DFT results

β-PbTeO3, temperature: 300 by r2SCAN -> lattice thermal conductivity in its best direction at 300 K by the Boltzmann equation in r2SCAN 0.78 W/(m K), mean lattice thermal conductivity with one isotope of each element at 300 K by the Boltzmann equation in r2SCAN 0.74 W/(m K), share of the heat-carrying phonons' scattering that is by four-phonon collisions at 300 K by the Boltzmann equation in r2SCAN 17.4 %, free path beyond which half of the heat is carried at 300 K by the Boltzmann equation in r2SCAN 8.3 nm, lattice thermal conductivity along a at 300 K by the Boltzmann equation in r2SCAN 0.72 W/(m K), lattice thermal conductivity along b at 300 K by the Boltzmann equation in r2SCAN 0.72 W/(m K)
c-BAs, temperature: 300 by r²SCAN+rVV10 -> lattice thermal conductivity in its best direction at 300 K by the Boltzmann equation in r2SCAN 1426.45 W/(m K), mean lattice thermal conductivity with one isotope of each element at 300 K by the Boltzmann equation in r2SCAN 1673.23 W/(m K), share of the heat-carrying phonons' scattering that is by four-phonon collisions in r2SCAN with dispersion forces at 300 K 24 %, free path beyond which half of the heat is carried at 300 K by the Boltzmann equation in r2SCAN 1286.4 nm, lattice thermal conductivity along a at 300 K by the Boltzmann equation in r2SCAN 1426.45 W/(m K), lattice thermal conductivity along b at 300 K by the Boltzmann equation in r2SCAN 1426.45 W/(m K) [experimental value: thermal conductivity = 2400 W/(m K) (295 K, nanosecond TDTR with no transducer)]
rhombohedral Ce2Ta3Nb3S12 (space group R32, No. 155), temperature: 300 by r2SCAN (remark: without scattering by spins) -> lattice thermal conductivity in its best direction at 300 K by the Boltzmann equation in r2SCAN 14.25 W/(m K), mean lattice thermal conductivity with one isotope of each element at 300 K by the Boltzmann equation in r2SCAN 11.02 W/(m K), lattice thermal conductivity along a at 300 K by the Boltzmann equation in r2SCAN 14.25 W/(m K), lattice thermal conductivity along b at 300 K by the Boltzmann equation in r2SCAN 14.25 W/(m K), lattice thermal conductivity along c at 300 K by the Boltzmann equation in r2SCAN 3.98 W/(m K)
orthorhombic Rb2Mn3Te4 (space group Ibam, No. 72), temperature: 300 by r²SCAN+rVV10 (remark: without scattering by spins) -> lattice thermal conductivity in its best direction at 300 K by the Boltzmann equation in r2SCAN 1.03 W/(m K), mean lattice thermal conductivity with one isotope of each element at 300 K by the Boltzmann equation in r2SCAN 0.92 W/(m K), lattice thermal conductivity along a at 300 K by the Boltzmann equation in r2SCAN 1.02 W/(m K), lattice thermal conductivity along b at 300 K by the Boltzmann equation in r2SCAN 1.03 W/(m K), lattice thermal conductivity along c at 300 K by the Boltzmann equation in r2SCAN 0.68 W/(m K)
tetragonal Ge2SiO6 (space group P42/mnm, No. 136), temperature: 300 by r2SCAN -> lattice thermal conductivity in its best direction at 300 K by the Boltzmann equation in r2SCAN 42.36 W/(m K), mean lattice thermal conductivity with one isotope of each element at 300 K by the Boltzmann equation in r2SCAN 38.15 W/(m K), share of the heat-carrying phonons' scattering that is by four-phonon collisions at 300 K by the Boltzmann equation in r2SCAN 1.8 %, free path beyond which half of the heat is carried at 300 K by the Boltzmann equation in r2SCAN 90.0 nm, lattice thermal conductivity along a at 300 K by the Boltzmann equation in r2SCAN 33.45 W/(m K), lattice thermal conductivity along b at 300 K by the Boltzmann equation in r2SCAN 33.45 W/(m K)
AgGaSi2As4 (space group Pc), temperature: 300, grain: 50 by r2SCAN -> lattice thermal conductivity in its best direction at 300 K by the Boltzmann equation in r2SCAN 8.27 W/(m K), mean lattice thermal conductivity with one isotope of each element at 300 K by the Boltzmann equation in r2SCAN 7.86 W/(m K), share of the heat-carrying phonons' scattering that is by four-phonon collisions at 300 K by the Boltzmann equation in r2SCAN 12.4 %, free path beyond which half of the heat is carried at 300 K by the Boltzmann equation in r2SCAN 259.2 nm, lattice thermal conductivity along a at 300 K by the Boltzmann equation in r2SCAN 8.22 W/(m K), lattice thermal conductivity along b at 300 K by the Boltzmann equation in r2SCAN 7.54 W/(m K)
rhombohedral CaNiCo2O6 (space group R-3, No. 148), temperature: 300 by r²SCAN+rVV10 -> lattice thermal conductivity in its best direction at 300 K by the Boltzmann equation in r2SCAN 47.39 W/(m K), mean lattice thermal conductivity with one isotope of each element at 300 K by the Boltzmann equation in r2SCAN 35.56 W/(m K), share of the heat-carrying phonons' scattering that is by four-phonon collisions at 300 K by the Boltzmann equation in r2SCAN 4.3 %, free path beyond which half of the heat is carried at 300 K by the Boltzmann equation in r2SCAN 47.9 nm, lattice thermal conductivity along a at 300 K by the Boltzmann equation in r2SCAN 47.39 W/(m K), lattice thermal conductivity along b at 300 K by the Boltzmann equation in r2SCAN 47.39 W/(m K)
monoclinic LaScP2O2N4 (space group C2/c, No. 15), temperature: 300 by r2SCAN -> lattice thermal conductivity in its best direction at 300 K by the Boltzmann equation in r2SCAN 12.54 W/(m K), mean lattice thermal conductivity with one isotope of each element at 300 K by the Boltzmann equation in r2SCAN 9.34 W/(m K), share of the heat-carrying phonons' scattering that is by four-phonon collisions at 300 K by the Boltzmann equation in r2SCAN 3.9 %, free path beyond which half of the heat is carried at 300 K by the Boltzmann equation in r2SCAN 74.2 nm, lattice thermal conductivity along a at 300 K by the Boltzmann equation in r2SCAN 9.62 W/(m K), lattice thermal conductivity along b at 300 K by the Boltzmann equation in r2SCAN 5.85 W/(m K)
hexagonal PbDyBi3Si3O13 (space group P63, No. 173), temperature: 300 by r2SCAN -> lattice thermal conductivity in its best direction at 300 K by the Boltzmann equation in r2SCAN 0.95 W/(m K), mean lattice thermal conductivity with one isotope of each element at 300 K by the Boltzmann equation in r2SCAN 0.94 W/(m K), share of the heat-carrying phonons' scattering that is by four-phonon collisions at 300 K by the Boltzmann equation in r2SCAN 22.3 %, free path beyond which half of the heat is carried at 300 K by the Boltzmann equation in r2SCAN 13.9 nm, lattice thermal conductivity along a at 300 K by the Boltzmann equation in r2SCAN 0.93 W/(m K), lattice thermal conductivity along b at 300 K by the Boltzmann equation in r2SCAN 0.93 W/(m K)
trigonal Ge5Si7As2 (space group P3m1, No. 156), temperature: 300 by r²SCAN+D4 -> lattice thermal conductivity in its best direction at 300 K by the Boltzmann equation in r2SCAN 67.04 W/(m K), mean lattice thermal conductivity with one isotope of each element at 300 K by the Boltzmann equation in r2SCAN 54.65 W/(m K), share of the heat-carrying phonons' scattering that is by four-phonon collisions at 300 K by the Boltzmann equation in r2SCAN 7.4 %, free path beyond which half of the heat is carried at 300 K by the Boltzmann equation in r2SCAN 271.6 nm, lattice thermal conductivity along a at 300 K by the Boltzmann equation in r2SCAN 67.04 W/(m K), lattice thermal conductivity along b at 300 K by the Boltzmann equation in r2SCAN 67.04 W/(m K)
tetragonal CdAs2 (space group I4122, No. 98), temperature: 300 by r²SCAN+rVV10 -> lattice thermal conductivity in its best direction at 300 K by the Boltzmann equation in r2SCAN 5.26 W/(m K), mean lattice thermal conductivity with one isotope of each element at 300 K by the Boltzmann equation in r2SCAN 3.56 W/(m K), share of the heat-carrying phonons' scattering that is by four-phonon collisions at 300 K by the Boltzmann equation in r2SCAN 12.1 %, free path beyond which half of the heat is carried at 300 K by the Boltzmann equation in r2SCAN 53.5 nm, lattice thermal conductivity along a at 300 K by the Boltzmann equation in r2SCAN 2.67 W/(m K), lattice thermal conductivity along b at 300 K by the Boltzmann equation in r2SCAN 2.67 W/(m K)
orthorhombic CsAlSb4 (space group Pnma, No. 62), temperature: 300 by r²SCAN+rVV10 -> lattice thermal conductivity in its best direction at 300 K by the Boltzmann equation in r2SCAN 3.25 W/(m K), mean lattice thermal conductivity with one isotope of each element at 300 K by the Boltzmann equation in r2SCAN 1.61 W/(m K), share of the heat-carrying phonons' scattering that is by four-phonon collisions at 300 K by the Boltzmann equation in r2SCAN 13.0 %, free path beyond which half of the heat is carried at 300 K by the Boltzmann equation in r2SCAN 18.1 nm, lattice thermal conductivity along a at 300 K by the Boltzmann equation in r2SCAN 0.78 W/(m K), lattice thermal conductivity along b at 300 K by the Boltzmann equation in r2SCAN 3.25 W/(m K)
cubic Nb3Sb2Te5 (space group I-43m, No. 217), temperature: 300 by r²SCAN+rVV10 -> lattice thermal conductivity in its best direction at 300 K by the Boltzmann equation in r2SCAN 10.66 W/(m K), mean lattice thermal conductivity with one isotope of each element at 300 K by the Boltzmann equation in r2SCAN 11.29 W/(m K), share of the heat-carrying phonons' scattering that is by four-phonon collisions at 300 K by the Boltzmann equation in r2SCAN 1.5 %, free path beyond which half of the heat is carried at 300 K by the Boltzmann equation in r2SCAN 128.7 nm, lattice thermal conductivity along a at 300 K by the Boltzmann equation in r2SCAN 10.66 W/(m K), lattice thermal conductivity along b at 300 K by the Boltzmann equation in r2SCAN 10.66 W/(m K)
triclinic Pb4AsP3 (space group P-1, No. 2) by r²SCAN+rVV10 -> lattice thermal conductivity in its best direction at 300 K by the Boltzmann equation in r2SCAN 1.64 W/(m K)
monoclinic CeSn7O16 (space group P21/c, No. 14), temperature: 300 by r2SCAN -> lattice thermal conductivity in its best direction at 300 K by the Boltzmann equation in r2SCAN 6.94 W/(m K), mean lattice thermal conductivity with one isotope of each element at 300 K by the Boltzmann equation in r2SCAN 6.35 W/(m K), share of the heat-carrying phonons' scattering that is by four-phonon collisions at 300 K by the Boltzmann equation in r2SCAN 6.8 %, free path beyond which half of the heat is carried at 300 K by the Boltzmann equation in r2SCAN 13.8 nm, lattice thermal conductivity along a at 300 K by the Boltzmann equation in r2SCAN 6.19 W/(m K), lattice thermal conductivity along b at 300 K by the Boltzmann equation in r2SCAN 6.23 W/(m K)
CuScTe2 (space group P3m1), temperature: 300 by r2SCAN -> lattice thermal conductivity in its best direction at 300 K by the Boltzmann equation in r2SCAN 3.97 W/(m K), mean lattice thermal conductivity with one isotope of each element at 300 K by the Boltzmann equation in r2SCAN 3.70 W/(m K), share of the heat-carrying phonons' scattering that is by four-phonon collisions at 300 K by the Boltzmann equation in r2SCAN 14.6 %, free path beyond which half of the heat is carried at 300 K by the Boltzmann equation in r2SCAN 49.3 nm, lattice thermal conductivity along a at 300 K by the Boltzmann equation in r2SCAN 3.97 W/(m K), lattice thermal conductivity along b at 300 K by the Boltzmann equation in r2SCAN 3.97 W/(m K)
cubic Au3TaTe4 (space group P-43m, No. 215), temperature: 300 by r²SCAN+rVV10 -> lattice thermal conductivity in its best direction at 300 K by the Boltzmann equation in r2SCAN 1.83 W/(m K), mean lattice thermal conductivity with one isotope of each element at 300 K by the Boltzmann equation in r2SCAN 1.83 W/(m K), share of the heat-carrying phonons' scattering that is by four-phonon collisions at 300 K by the Boltzmann equation in r2SCAN 21.2 %, free path beyond which half of the heat is carried at 300 K by the Boltzmann equation in r2SCAN 89.9 nm, lattice thermal conductivity along a at 300 K by the Boltzmann equation in r2SCAN 1.83 W/(m K), lattice thermal conductivity along b at 300 K by the Boltzmann equation in r2SCAN 1.83 W/(m K)
tetragonal ZnCoS2 (space group P-4m2, No. 115), temperature: 300 by r2SCAN (remark: without scattering by spins) -> lattice thermal conductivity in its best direction at 300 K by the Boltzmann equation in r2SCAN 44.27 W/(m K), mean lattice thermal conductivity with one isotope of each element at 300 K by the Boltzmann equation in r2SCAN 46.68 W/(m K), lattice thermal conductivity along a at 300 K by the Boltzmann equation in r2SCAN 44.27 W/(m K), lattice thermal conductivity along b at 300 K by the Boltzmann equation in r2SCAN 44.27 W/(m K), lattice thermal conductivity along c at 300 K by the Boltzmann equation in r2SCAN 40.37 W/(m K)
Ba2YAlO5 (space group P21/c), temperature: 300 by r2SCAN -> lattice thermal conductivity in its best direction at 300 K by the Boltzmann equation in r2SCAN 2.11 W/(m K), mean lattice thermal conductivity with one isotope of each element at 300 K by the Boltzmann equation in r2SCAN 1.91 W/(m K), share of the heat-carrying phonons' scattering that is by four-phonon collisions at 300 K by the Boltzmann equation in r2SCAN 12.9 %, free path beyond which half of the heat is carried at 300 K by the Boltzmann equation in r2SCAN 20.8 nm, lattice thermal conductivity along a at 300 K by the Boltzmann equation in r2SCAN 1.83 W/(m K), lattice thermal conductivity along b at 300 K by the Boltzmann equation in r2SCAN 2.11 W/(m K)
monoclinic PbSn3Se4 (space group P21/m, No. 11), temperature: 300 by r²SCAN+rVV10 -> lattice thermal conductivity in its best direction at 300 K by the Boltzmann equation in r2SCAN 1.78 W/(m K), mean lattice thermal conductivity with one isotope of each element at 300 K by the Boltzmann equation in r2SCAN 1.16 W/(m K), share of the heat-carrying phonons' scattering that is by four-phonon collisions at 300 K by the Boltzmann equation in r2SCAN 12.0 %, free path beyond which half of the heat is carried at 300 K by the Boltzmann equation in r2SCAN 13.9 nm, lattice thermal conductivity along a at 300 K by the Boltzmann equation in r2SCAN 0.68 W/(m K), lattice thermal conductivity along b at 300 K by the Boltzmann equation in r2SCAN 1.78 W/(m K)
stannite Cu2HgGeS4 by r2SCAN -> lattice thermal conductivity in its best direction at 300 K by the Boltzmann equation in r2SCAN 2.12 W/(m K)
cubic Mg3VSe4 (space group Pm-3m, No. 221), temperature: 300 by r²SCAN+rVV10 (remark: without scattering by spins) -> lattice thermal conductivity in its best direction at 300 K by the Boltzmann equation in r2SCAN 15.40 W/(m K), mean lattice thermal conductivity with one isotope of each element at 300 K by the Boltzmann equation in r2SCAN 15.89 W/(m K), lattice thermal conductivity along a at 300 K by the Boltzmann equation in r2SCAN 15.40 W/(m K), lattice thermal conductivity along b at 300 K by the Boltzmann equation in r2SCAN 15.40 W/(m K), lattice thermal conductivity along c at 300 K by the Boltzmann equation in r2SCAN 15.40 W/(m K)
rhombohedral HfAl4C4 (space group R-3m, No. 166), temperature: 300 by r2SCAN -> lattice thermal conductivity in its best direction at 300 K by the Boltzmann equation in r2SCAN 24.98 W/(m K), mean lattice thermal conductivity with one isotope of each element at 300 K by the Boltzmann equation in r2SCAN 19.66 W/(m K), share of the heat-carrying phonons' scattering that is by four-phonon collisions at 300 K by the Boltzmann equation in r2SCAN 4.3 %, free path beyond which half of the heat is carried at 300 K by the Boltzmann equation in r2SCAN 32.2 nm, lattice thermal conductivity along a at 300 K by the Boltzmann equation in r2SCAN 24.98 W/(m K), lattice thermal conductivity along b at 300 K by the Boltzmann equation in r2SCAN 24.98 W/(m K)
cubic LiZnP (space group F-43m, No. 216), temperature: 300 by r2SCAN -> lattice thermal conductivity in its best direction at 300 K by the Boltzmann equation in r2SCAN 9.09 W/(m K), mean lattice thermal conductivity with one isotope of each element at 300 K by the Boltzmann equation in r2SCAN 9.30 W/(m K), share of the heat-carrying phonons' scattering that is by four-phonon collisions at 300 K by the Boltzmann equation in r2SCAN 7.0 %, free path beyond which half of the heat is carried at 300 K by the Boltzmann equation in r2SCAN 133.3 nm, lattice thermal conductivity along a at 300 K by the Boltzmann equation in r2SCAN 9.09 W/(m K), lattice thermal conductivity along b at 300 K by the Boltzmann equation in r2SCAN 9.09 W/(m K)
rhombohedral SnGeTe2 (space group R3m, No. 160), temperature: 300 by r2SCAN -> lattice thermal conductivity in its best direction at 300 K by the Boltzmann equation in r2SCAN 1.78 W/(m K), mean lattice thermal conductivity with one isotope of each element at 300 K by the Boltzmann equation in r2SCAN 1.51 W/(m K), share of the heat-carrying phonons' scattering that is by four-phonon collisions at 300 K by the Boltzmann equation in r2SCAN 16.1 %, free path beyond which half of the heat is carried at 300 K by the Boltzmann equation in r2SCAN 7.0 nm, lattice thermal conductivity along a at 300 K by the Boltzmann equation in r2SCAN 1.78 W/(m K), lattice thermal conductivity along b at 300 K by the Boltzmann equation in r2SCAN 1.78 W/(m K)
CuInSiTe4 (space group I-4), temperature: 300 by r2SCAN -> lattice thermal conductivity in its best direction at 300 K by the Boltzmann equation in r2SCAN 4.36 W/(m K), mean lattice thermal conductivity with one isotope of each element at 300 K by the Boltzmann equation in r2SCAN 4.01 W/(m K), share of the heat-carrying phonons' scattering that is by four-phonon collisions at 300 K by the Boltzmann equation in r2SCAN 8.8 %, free path beyond which half of the heat is carried at 300 K by the Boltzmann equation in r2SCAN 70.9 nm, lattice thermal conductivity along a at 300 K by the Boltzmann equation in r2SCAN 4.36 W/(m K), lattice thermal conductivity along b at 300 K by the Boltzmann equation in r2SCAN 4.36 W/(m K)
AgCd2AlSe4 (space group I-42m) by r²SCAN+rVV10 -> lattice thermal conductivity in its best direction at 300 K by the Boltzmann equation in r2SCAN 1.67 W/(m K)
orthorhombic VO (space group Pmmn, No. 59), temperature: 300 by r2SCAN (remark: without scattering by spins) -> lattice thermal conductivity in its best direction at 300 K by the Boltzmann equation in r2SCAN 57.62 W/(m K), mean lattice thermal conductivity with one isotope of each element at 300 K by the Boltzmann equation in r2SCAN 48.13 W/(m K), lattice thermal conductivity along a at 300 K by the Boltzmann equation in r2SCAN 57.62 W/(m K), lattice thermal conductivity along b at 300 K by the Boltzmann equation in r2SCAN 49.18 W/(m K), lattice thermal conductivity along c at 300 K by the Boltzmann equation in r2SCAN 37.48 W/(m K)
tetragonal GaSbO4 (space group I41md, No. 109), temperature: 300 by r2SCAN -> lattice thermal conductivity in its best direction at 300 K by the Boltzmann equation in r2SCAN 27.82 W/(m K), mean lattice thermal conductivity with one isotope of each element at 300 K by the Boltzmann equation in r2SCAN 25.04 W/(m K), share of the heat-carrying phonons' scattering that is by four-phonon collisions at 300 K by the Boltzmann equation in r2SCAN 3.1 %, free path beyond which half of the heat is carried at 300 K by the Boltzmann equation in r2SCAN 65.5 nm, lattice thermal conductivity along a at 300 K by the Boltzmann equation in r2SCAN 23.28 W/(m K), lattice thermal conductivity along b at 300 K by the Boltzmann equation in r2SCAN 23.28 W/(m K)
tetragonal CdGa2GeAs4 (space group I-42m, No. 121), temperature: 300 by r2SCAN -> lattice thermal conductivity in its best direction at 300 K by the Boltzmann equation in r2SCAN 13.08 W/(m K), mean lattice thermal conductivity with one isotope of each element at 300 K by the Boltzmann equation in r2SCAN 13.20 W/(m K), share of the heat-carrying phonons' scattering that is by four-phonon collisions at 300 K by the Boltzmann equation in r2SCAN 9.6 %, free path beyond which half of the heat is carried at 300 K by the Boltzmann equation in r2SCAN 196.3 nm, lattice thermal conductivity along a at 300 K by the Boltzmann equation in r2SCAN 13.08 W/(m K), lattice thermal conductivity along b at 300 K by the Boltzmann equation in r2SCAN 13.08 W/(m K)
orthorhombic SbSe (space group Cmce, No. 64), temperature: 300 by r²SCAN+rVV10 -> lattice thermal conductivity in its best direction at 300 K by the Boltzmann equation in r2SCAN 2.22 W/(m K), mean lattice thermal conductivity with one isotope of each element at 300 K by the Boltzmann equation in r2SCAN 1.16 W/(m K), share of the heat-carrying phonons' scattering that is by four-phonon collisions at 300 K by the Boltzmann equation in r2SCAN 18.2 %, free path beyond which half of the heat is carried at 300 K by the Boltzmann equation in r2SCAN 14.0 nm
orthorhombic RuGaAl (space group Fdd2, No. 43), temperature: 300 by r2SCAN -> lattice thermal conductivity in its best direction at 300 K by the Boltzmann equation in r2SCAN 13.10 W/(m K), mean lattice thermal conductivity with one isotope of each element at 300 K by the Boltzmann equation in r2SCAN 11.44 W/(m K), share of the heat-carrying phonons' scattering that is by four-phonon collisions at 300 K by the Boltzmann equation in r2SCAN 4.3 %, free path beyond which half of the heat is carried at 300 K by the Boltzmann equation in r2SCAN 46.9 nm, lattice thermal conductivity along a at 300 K by the Boltzmann equation in r2SCAN 10.66 W/(m K), lattice thermal conductivity along b at 300 K by the Boltzmann equation in r2SCAN 13.10 W/(m K)